[CHGNet 0.3.0 (machine-learned potential)] thortveitite (Sc2Si2O7) (C2/m): cell volume per atom = 11.8 Å³ per atom; vs expt.: volume = 11.47 Å³/atom (diffraction)
[DFT (r2SCAN)] calcium manganese oxide (CaMnO₂) (I4₁/amd) (remark: doubtful: it includes the strain energy of another functional's geometry): E_f = -2.53 eV per atom
[DFT (PBEsol)] Ba₂H₃NO₆ (P6̄2m), +2% strain applied along the [0001] axis (remark: without LO-TO splitting): highest-frequency Γ mode without LO–TO splitting = 3669 cm-1
[DFT (LDA)] tetragonal MgF₂: cell volume per atom = 10.4 Å³ per atom; vs expt.: volume = 10.73 Å³/atom (diffraction)